Simulation summary

HSE06@PBE predicts that trigonal InAl2N3 (P3m1) ([1-100] axis strained uniaxially by -1%) has a computed Eg (direct) of 1.592 eV.

PBE gives monoclinic NiZnAl2 (P2_1/m) a lattice constant a of 6.247 Å, a unit-cell edge length b of 2.924 Å, a cell parameter along the c axis of 6.303 Å, a density of 5.150 g/cc, an average nearest-neighbor distance of 2.471 Å and a β angle of the conventional unit cell of 94.07 degrees.

PBEsol predicts that rhombohedral V2CO (R-3m) (under biaxial strain of -1.5% in the (0001) plane) has a density of states N(E) averaged over approximately EF ± 0.2 eV of 0.531 states/eV per atom, a Fermi-surface average of vF of 4.062 10⁵ m/s, an energy difference ΔE with respect to the unstrained lattice of 6.733 meV/atom and a ⟨σ∥⟩ (tension positive) of -7.992 GPa.

PBE+D3(BJ) predicts that 1T-tantalum diselenide (under biaxial strain of -4.5% in the (0001) plane) has a lattice constant a of 3.284 Å, a cell parameter along the c axis of 6.302 Å, a density of 9.563 g/cc, an average nearest-neighbor distance of 2.573 Å, a shortest Ta nearest-neighbour distance of 2.573 Å and a distance from tantalum to the furthest atom in its first coordination sphere of 2.573 Å. In the lab, unstrained TaSe2 (1T, P-3m1) shows a = 3.477, c = 6.272 Å and a density of 8.569 g/cm³.

PBE+D3(BJ) predicts that trigonal InGa3S4 (P3m1) has an average electron effective mass of 0.18 m_0.

PBE gives tetragonal Hf3BC2 (I4/mmm) (at a pressure of 16 GPa) a V/N of 12.3 Å^3/atom.

PBE predicts that LaLuO3 (P3m1) has a density of 8.209 g/cc, a lattice constant a of 3.754 Å, a cell parameter along the c axis of 5.999 Å and a ⟨dNN⟩ (Lu site, 4-fold coordination) of 2.172 Å.

LDA gives orthorhombic Mg2PtO4 (Imma) a distance from oxygen to the furthest atom in its first coordination sphere of 2.094 Å.

revPBE predicts that a two-dimensional (2D) nanosheet of GeCrTe3 (biaxially strained in plane by +1.2%) has a maximum atom-resolved spin moment of 3.113 μ_B.

LDA predicts that antiperovskite Na3OI (under biaxial strain of +2.4% in the (001) plane) has an energy difference ΔE with respect to the unstrained lattice of 5.196 meV/atom and a ⟨σ∥⟩ (tension positive) of 1.708 GPa.

PET-OMat-S (machine-learned potential) gives monoclinic Sc2InAlN4 (C2/m) (strained +6.75% in shear between [010] and [100]) an energy difference ΔE with respect to the unstrained lattice of 12.94 meV/atom and a shear stress component of 5.542 GPa.

PBE+D3(BJ) predicts that monoclinic Sn2Pt2S7Se (Cm) ([100] axis strained uniaxially by -3%) has an average electron effective mass of 0.41 m_0.

LDA predicts that cubic Ba3CaBr8 (Pm-3m) has an average electron effective mass of 0.44 m_0.

SevenNet-l3i5 (machine-learned potential) predicts that rhombohedral RuCo2Ni2Si10 (R-3m) has a bulk elastic modulus of 170 GPa.

PBEsol predicts that a two-dimensional (2D) nanosheet of SnPtSe4 (biaxially strained in plane by -2%) has a valence band maximum below the vacuum level of 5.28 eV.

r²SCAN predicts that CrB-type calcium monosilicide (at a pressure of 6 GPa) has a density of states N(E) averaged over approximately EF ± 0.2 eV of 0.375 states/eV per atom.

PBEsol predicts that 3R-silver indium oxide has a formation energy from the elements of -1.11 eV per atom.

HSE06@PBE gives stishovite (SiO2) (P42/mnm) (at 8 GPa) a computed electronic band gap of 7.96 eV. Measurements on SiO2 (P42/mnm) at ambient pressure find an optical gap of 8.75 eV (single crystal, 290 K, optical absorption threshold).

PBEsol predicts that germanium-IV (under biaxial strain of -1% in the (111) plane) has a V/N of 20.7 Å^3/atom. When unstrained Ge (Fd-3m) is measured, the volume is 22.63 Å³/atom (diffraction).

PBEsol predicts that tetragonal VZr2N3 (I4/mmm) has a total magnetic moment per atom of 0.21 Bohr magnetons per atom.

PET-OMat-S (machine-learned potential) gives monoclinic CoPd3Ge2Si2 (Pm) a bulk elastic modulus of 141 GPa.

SevenNet-0 (machine-learned potential) gives cubic NbTiCo4 (F-43m) a formation energy from the elements of -0.26 eV per atom.

PBEsol predicts that orthorhombic Ge4Si (Imma) (under biaxial strain of -0.75% in the (010) plane) has a computed Eg (direct) of 0.178 eV. Experiment gives Si0.2Ge0.8 (hexagonal (lonsdaleite, 2H) random alloy, P63/mmc) a band gap of 0.57 eV (nanostructure, 4 K, photoluminescence).

PBEsol gives MgZnZr4O10 (Amm2) an average electron effective mass of 1.75 m_0.